Simulation summary

Calculations on Cd₄Cu (I4/mmm) with r2SCAN yield a volume per atom of 19.2 Å3/atom.
Calculations on LaPtSb (P3m1) with r2SCAN (remark: without LO-TO splitting) yield a top zone-centre optical mode of 182 cm-1.
Calculations on Bi₂S₂Se (Immm) with MACE-MPA-0 (machine-learned potential) yield a volume per atom of 31.0 Å3/atom.
When As2CuO4 (P42/mbc) is measured, the volume is 14.65 Å³/atom (diffraction). With r2SCAN, we obtain for As2CuO4 (P4/ncc) (remark: not the ground state) a volume per atom of 13.2 Å3/atom.
Experiment gives unstrained C (diamond II, Fd-3m) a band gap of 5.47 eV. Calculations on diamond (C) ((110) biaxial strain, ε = +3%) with HSE06 yield a theoretical band gap Eg of 5.00 eV.
With HISS, we obtain for Ti₂Li (I4/mmm) a softest optical mode frequency at q = 0 (negative if unstable) of 125.5 cm-1.
Calculations on BaGaAlSe₄ (P4/nbm) (+1.5% biaxial strain in (001), no Poisson relaxation) with PBEsol yield a softest optical mode frequency at q = 0 (negative if unstable) of 34.01 cm-1.
Calculations on Ti₆N₂O (P-31m) with HSE06 yield a theoretical band gap Eg of 0.00 eV.
In the lab, Sn0.25Ge0.75S (Pnma) shows a band gap of 1.4 eV (nanostructure, diffuse reflectance). Calculations on ordered Sn₀.₂₅Ge₀.₇₅S (Pm) ((001) biaxial strain, ε = -1.2%) with r2SCAN yield a theoretical band gap Eg of 1.02 eV.
With HSE06, we obtain for LuZrZnCd (I4/mmm) an E_form of -0.22 eV/atom.
With PBEsol+DMFT, we obtain for La₂Rh₃Pt (R-3m) a largest paramagnetic-state d-shell local moment at long times of 0.075 μ_B, a maximum short-time (τ = 0) d-shell moment of 1.237 μ_B and a QP mass enhancement of 1.103.
With PBEsol, we obtain for Tl₂PdClBr₃ (Amm2) a volume per atom of 32.0 Å3/atom.
With TM, we obtain for Ag₃Sb₁₁ (Cm) a volume per atom of 31.6 Å3/atom.
Calculations on AgHg2InSe2S2 (Cm) with HSE06 yield a theoretical band gap Eg of 0.38 eV.
Calculations on PdNi₃Si₄ (Amm2) (+2% biaxial strain in (100), no Poisson relaxation) with SevenNet-0 (machine-learned potential) yield a strain energy of 11.46 meV atom⁻¹ and an average in-plane normal stress (+ tensile, − compressive) of 6.929 GPa.
Calculations on InB₃Sb₂As₂ (Amm2) ((001) biaxial strain, ε = -3%) with r2SCAN yield an a-axis lattice constant of 3.543 angstrom, a lattice parameter b of 7.528 angstrom, a lattice parameter c of 11.23 angstrom, a mass per unit volume of 5.994 g/cm3, an average nearest-neighbor distance ⟨dNN⟩ of 2.214 angstrom and a shortest In–X distance (X in the first shell) of 2.472 angstrom.